When Mn4FePtNi4 [P4mm] is calculated with PBEsol, the average volume per atom is 12.1 A^3/atom. We ran PET-OMat-S (machine-learned potential) on Zn₂Au₉Fe [P4/mmm] and found that its GH is 16.37 GPa, its VRH-averaged elastic modulus E is 47.08 GPa, its single-crystal elastic constant C11 is 138.3 GPa, its single-crystal elastic constant C12 is 120.8 GPa, its single-crystal elastic constant C13 is 119.2 GPa and its single-crystal elastic constant C33 is 138.2 GPa. When C22F14 [C2/m] (at 8 GPa) is calculated with HSE06+D3, the lowest q = 0 optical phonon frequency ν_opt (minus sign if imaginary) is 22.69 1/cm. We ran MACE-MPA-0 (machine-learned potential) on CoLaAs₂ [P4/nmm] and found that its lowest q = 0 optical phonon frequency ν_opt (minus sign if imaginary) is -127.4 1/cm. When Bi₂Ag₃Ce [P3̄m1] is calculated with r²SCAN, the average volume per atom is 24.8 A^3/atom. We ran r²SCAN on FeCaOS [Cmc2₁] and found that its average volume per atom is 17.6 A^3/atom. In experiments on FeCaOS (P63mc), the volume is 17.29 Å³/atom (293 K, diffraction). When SnNiRhPrSb [P4/nmm] is calculated with PBEsol+DMFT, the largest screened d-shell local moment in the paramagnetic phase is 0.117 Bohr magnetons, the largest instantaneous d-electron local moment is 1.174 Bohr magnetons and the quasiparticle mass renormalisation is 1.124. When Hf2Co7 [C2/m] is calculated with LDA, the density of states within about 0.2 eV of the Fermi energy is 1.546 states/eV per atom, the spin polarization ratio near the Fermi energy is -53.11 % and the largest atomic spin magnetic moment is 1.071 Bohr magnetons. When In₇Cd [Fm3̄m] is calculated with r²SCAN, the ΔHf is 0.01 eV/atom. When Sn₂Pd₆Sc [P6̄2m] is calculated with PBEsol, the lowest q = 0 optical phonon frequency ν_opt (minus sign if imaginary) is 51.28 1/cm. We ran HSE06 on PbLa₂CaO₆ [R3̄] and found that its ΔHf is -2.67 eV/atom. We ran r2SCAN+SOC on In₄AuAg [Pmma] and found that its density of states within about 0.4 eV of the Fermi energy is 0.322 states/eV per atom. We ran PBEsol on Al₃Ni₃PtCo [Amm2] and found that its average volume per atom is 11.9 A^3/atom. When stannite Cu2HgSiTe4 [I-42m] is calculated with HSE06, the calculated electronic band gap is 0.87 eV. We ran PET-OMat-S (machine-learned potential) on AlAg₄Sc₅ [P4/mmm] (+0.75% isotropic strain within the (100) plane) and found that its E_strain is 0.386 meV atom⁻¹ and its mean in-plane stress σ∥ (positive = tensile) is 0.415 GPa. We ran PET-OMat-S (machine-learned potential) on Zn₆NPBi₂ [Fm3̄m] and found that its ΔHf is 0.26 eV/atom.